Computed values

monoclinic Cr$_5$Te$_8$ was studied in DFT (PBE), where its net magnetic moment equals 1.10 μB/atom. In the lab, CrTe1.6 (alloy, C2/m) shows a saturation moment per atom of 0.9231 μB (saturation magnetization).
Cs$_2$SnCl$_3$I$_3$ [#42] was studied in DFT (PBE), where its formation energy equals -1.30 eV/atom.
Sr$_3$HfTaNbO$_9$ [#38] was studied in DFT (PBE) (remark: doubtful: it includes the strain energy of another functional's geometry), where its energy of mixing from Sr3HfNb2O9 and Sr3HfTa2O9 in the Cmmm structure equals -7.646 meV/atom.
Within DFT (PBE), a (11-20) slab of MgHgO$_2$ [#156] (10.1 Å thick film) (remark: doubtful: it includes the strain energy of another functional's geometry) is found to have a surface energy of 0.78 J/m2.